Crystal, Space group, Theory, Remark, Result, experiment
Li(110)/TiN(110) (rock salt structure), -, r2SCAN+rVV10, -, "ideal work of separation 2.55 J/m^2; min(W_sep, 2γ_metal) 1.10 J/m^2; equilibrium wetting angle θeq 0 degrees; separation between the metal and substrate slabs 1.85 Å", -
Cu3Au(111)/GeSe monolayer contact, -, r2SCAN+rVV10 with HSE06 band edges, "this method failed a lab check: a barrier's change between two contacts, against spectra", n-type Schottky barrier 0.988 eV; p-type Schottky barrier 0.882 eV, -
Fm-3m Au(110) on Pnma BaCu2Se2(101), -, r2SCAN+rVV10, this method failed a lab check: work of separation, ideal work of separation 1.44 J/m^2, -
"hexagonal MoS2(0001)/rhombohedral Al4C3(0001) junction, lattice match 2", -, r2SCAN+rVV10, -, ideal work of separation 0.444 J/m^2; shortest interatomic distance across the interface 3.04 Å; interfacial dipole energy 1.11 eV, -
film of cubic SrF2(111) on rhombohedral Al2O3(0001), -, r2SCAN+rVV10 with HSE06 band edges, -, valence band offset (SrF2 relative to Al2O3) -2.11 eV; conduction band offset (SrF2 relative to Al2O3) -1.24 eV, -
Os(0001) on SrHfO3(001) (orthorhombic perovskite structure), -, r2SCAN+rVV10, -, separation between the metal and substrate slabs 1.69 Å, -
AuBe5-type Ni5Zr, -, DFT (r2SCAN), -, maximum local magnetic moment 0.70 μ_B; net magnetization 0.25 T; magnitude of the spin polarization at the Fermi level 61 %; energy of the lowest non-ferromagnetic order relative to the ferromagnetic state 63 meV per magnetic atom, -
fcc Pt(100) contact on tetragonal ThOS(001), -, r2SCAN+rVV10 with HSE06 band edges, this method failed a lab check: a barrier's change between two metals on one substrate, n-type Schottky barrier 0.0264 eV; p-type Schottky barrier 1.82 eV, -
Hf2Zr2Ti, Cmcm, DFT (r2SCAN), -, rigidity modulus 45 GPa; E 117 GPa, -
"R-3c LaAlO3(11-20) on I41/a CaMoO4(001), fit 2", -, r2SCAN+rVV10 with HSE06 band edges, -, valence band offset (LaAlO3 relative to CaMoO4) 1.40 eV; conduction band offset (LaAlO3 relative to CaMoO4) 1.82 eV, -
Ta3Y–a-ZrO2 interface, -, DFT (r2SCAN), a learned potential made the glass, work function of the separated electrode 3.03 eV; unrelaxed work of separation 3.87 J/m^2, -
hexagonal Tc(10-10) contact on cubic CsH(100), -, r2SCAN+rVV10 with HSE06 band edges, this method failed a lab check: a barrier's change between two metals on one substrate, n-type Schottky barrier 0.266 eV; p-type Schottky barrier 2.96 eV, -
AuTi on amorphous ZrO2, -, DFT (r2SCAN), a learned potential made the glass, work function of the separated electrode 3.71 eV; unrelaxed work of separation 2.93 J/m^2, -
P4/nmm CaHBr(001) on F-43m GaAs(110), -, r2SCAN+rVV10, -, ideal work of separation 0.233 J/m^2; shortest interatomic distance across the interface 3.59 Å; interfacial dipole energy -0.115 eV, -
rutile IrO2(100)/cubic SrTiO3(110) junction, -, r2SCAN+rVV10, -, shortest interatomic distance across the interface 1.84 Å; interfacial dipole energy 1.39 eV, -
hexagonal WN(10-10)/tetragonal AuI(001) junction, -, r2SCAN+rVV10, -, shortest interatomic distance across the interface 3.32 Å; interfacial dipole energy 0.104 eV, -
Pm-3m ScPt(111) on Fm-3m ThO2(111), -, r2SCAN+rVV10 with HSE06 band edges, this method failed a lab check: a barrier's change between two metals on one substrate, n-type Schottky barrier 2.03 eV; p-type Schottky barrier 4.00 eV, -
body-centered tetragonal In(101)/hexagonal Ti2GaC(0001) junction, -, r2SCAN+rVV10, -, ideal work of separation 3.28 J/m^2; shortest interatomic distance across the interface 2.92 Å; V_CPD -0.882 eV, -
film of cubic Xe(110) on orthorhombic KCuO2(110), -, r2SCAN+rVV10 with HSE06 band edges, -, valence band offset (Xe relative to KCuO2) -2.63 eV; conduction band offset (Xe relative to KCuO2) 1.40 eV, -
trigonal MgCl2(0001)/cubic Si(110) junction, -, r2SCAN+rVV10, -, ideal work of separation 0.141 J/m^2; shortest interatomic distance across the interface 3.49 Å; interfacial dipole energy -0.309 eV, -
cubic NbO(110)/orthorhombic YGe(010) junction, -, r2SCAN+rVV10, -, ideal work of separation 2.13 J/m^2; shortest interatomic distance across the interface 2.18 Å; V_CPD -0.0236 eV, -
F-43m NbFeSb(110) on P21/m TiS3(001), -, r2SCAN+rVV10 with HSE06 band edges, -, valence band offset (NbFeSb relative to TiS3) -0.136 eV; conduction band offset (NbFeSb relative to TiS3) 0.0334 eV, -
cubic LaPt2(110)/bcc W(110) junction, -, r2SCAN+rVV10, -, ideal work of separation 3.87 J/m^2; shortest interatomic distance across the interface 2.50 Å; V_CPD -1.68 eV, -
calcium scandium oxide, No. 62, DFT (r2SCAN), -, atomic volume 11.7 A^3/atom, volume 12.20 Å³/atom (diffraction)
Fe2PbSc6, No. 71, DFT (r2SCAN), -, theoretical density 5.11 g/cm³; E_hull (compound itself excluded from the hull) 47 meV/atom; cohesive energy 4.22 eV/atom; electronic DOS g(EF) 0.69 per eV per atom, -
Pd–InGaAs2(110) interface, -, DFT (r2SCAN), -, interfacial energy -1.35 J/m^2, -
2D heterostructure PtSeS/MoxW1−xSe2 (x = 0.75), -, HSE06 with r2SCAN's spin-orbit shift, -, calculated bandgap of Mo0.75W0.25Se2 1.78 eV; calculated bandgap of PtSeS 2.11 eV, -
Cmce Ga(001) on F-43m SiGe(110), -, r2SCAN+rVV10, -, shortest interatomic distance across the interface 2.37 Å; interfacial dipole energy -0.805 eV, -
tungsten hemiboride, No. 140, DFT (r2SCAN), -, rigidity modulus 171 GPa; E 442 GPa, -
Cu5La4Sb8, No. 99, r2SCAN+rVV10, -, atomic volume 23.9 A^3/atom, -
2D heterostructure WSe2/CdI2, -, r2SCAN+rVV10 with HSE06 band edges, this method failed a lab check: barrier for holes, valence band offset (CdI2 relative to WSe2) -1.43 eV, -
rhombohedral LaCuO3(01-12)/tetragonal PdSe(001) junction, -, r2SCAN+rVV10, this method failed a lab check: work of separation, ideal work of separation 1.21 J/m^2, -